Formula & Space group & Case & observed & Theory & Remark & Result \\
\hline
KGaS3 & Cmc21 & - & - & r2SCAN meta-GGA & - & hole mass (harmonic mean over directions) 1.059 m_e \\
CsRbSn$_2$O$_3$ & C2 & - & - & DFT (PBEsol) & - & lowest optical phonon at the zone centre (negative if imaginary) 60.95 cm⁻¹; mean electronic relative permittivity 4.787; long-wavelength refractive index (mean over directions) 2.188 \\
KLaO$_2$ & P6$_3$/mmc & - & KLaO2 (R-3m): volume 18.49 Å³/atom (diffraction) & SevenNet-l3i5 (machine-learned potential) & - & volume 19 Å³/atom \\
BeAg2GeS4 & I-4 & +1.12% shear strain between [110] and [001] & - & DFT (PBEsol) & - & computed smallest direct gap 1.335 eV \\
VMoWS$_4$ & Cm & - & - & r2SCAN meta-GGA & not the ground state & density of states within about 0.4 eV of the Fermi level 0.348 states/eV per atom; spin polarisation near the Fermi level 26.74 %; highest zone-centre vibration of the computed cell 415.0 cm⁻¹; largest spin moment on one atom 2.272 μB; energy of mixing from VMo2S4 and VW2S4 in the C2/m structure -3.109 meV/atom \\
2H-molybdenum ditelluride & P6$_3$/mmc & - & volume 24.96 Å³/atom (diffraction) & r²SCAN+rVV10 & - & volume 26 Å³/atom \\
Rb2ZrClI3Br2 & Cm & +3% uniaxial strain along [001] & - & PET-OMat-S (machine-learned potential) & - & volume 43 Å³/atom \\
IrPt$_2$Fe & Pmmm & - & - & DFT (PBEsol) & not the ground state & net moment 0.8 μB/atom \\
Zr$_2$SiP$_3$ & P$\bar{4}$m2 & - & - & rev-vdW-DF2 & - & volume 17 Å³/atom \\
delta-GaSe & P63mc & -2% uniaxial strain along [11-20] & - & rVV10 & - & energy relative to the unstrained cell 2.630 meV/atom; uniaxial stress, positive in tension -1.675 GPa \\
BaSrBiBr & R-3m & - & - & PET-MAD-S 1.6 (machine-learned potential) & - & shear modulus (Hill average) 11.70 GPa; Young's modulus (Hill average) 30.33 GPa; elastic constant C11 40.39 GPa; elastic constant C12 21.55 GPa; elastic constant C13 17.54 GPa; elastic constant C33 32.48 GPa \\
Rb$_2$Pt & Fm$\bar{3}$m & cell parameters taken from K$_2$Pt & - & HSE06 hybrid DFT & - & computed smallest direct gap 2.387 eV \\